DFT results

At the BEEF-vdW level, the CsYbI3 (001) surface (Pnma, orthorhombic) (t_film = 8.3 Å) (remark: 4f levels left out) shows an electron affinity (EA) of 2.45 eV.
According to DFT-r2SCAN, the KSmS2 (11-20) surface (R-3m, rhombohedral) (t_film = 4.1 Å) has an electron affinity (EA) of 4.37 eV.
According to HSEsol, a sheet of InSiTe3 has an electron affinity (EA) of 4.27 eV.
At the DFT-HSE06 level, the Ca4BiTe2I (100) surface (I4/mmm, tetragonal) (t_film = 6.3 Å) shows an electron affinity (EA) of 2.46 eV.
According to r2SCAN+rVV10, a sheet of PbAt2 (R-3m) (3 layers) has an electron affinity (EA) of 3.86 eV.
According to DFT-HSE06, the Pb3SnS2Se2 (110) surface (P4/mmm, tetragonal) (t_film = 6.0 Å) has an electron affinity (EA) of 2.69 eV.
At the DFT-r2SCAN level, the Rb2NaP (10-10) surface (P6_3/mmc, hexagonal) (t_film = 13.7 Å) shows an electron affinity (EA) of 2.19 eV.
At the DFT-r2SCAN level, the (100) surface of theta-Al2O3 (C2/m) (17.2 Å film) shows an electron affinity (EA) of 1.88 eV. Experimentally, Al2O3 (phase not stated) has an electron affinity of 1 eV.
At the DFT (LDA) level, a nanosheet of ZrSe2 (P6_3mc, hexagonal) (3 layers thick) (remark: doubtful: the smearing may have much effect on the result) shows an electron affinity (EA) of 5.59 eV. Experimentally, ZrSe2 (P-3m1) has an electron affinity of 5.02 eV ((001) face, photoemission threshold minus known band gap).
At the DFT-HSE06 level, the (100) surface of GaTaO4 (C2/m) (12.0 Å film) shows an electron affinity (EA) of 2.37 eV.
At the DFT-PBEsol level, the ordered Mg0.25Hg0.75Te (11-20) surface (R3m, rhombohedral) (t_film = 9.2 Å) shows an electron affinity (EA) of 4.17 eV.
At the DFT (LDA) level, the (101) surface of Ag2HgI4 (I-42m) (17.0 Å film) shows an electron affinity (EA) of 4.56 eV.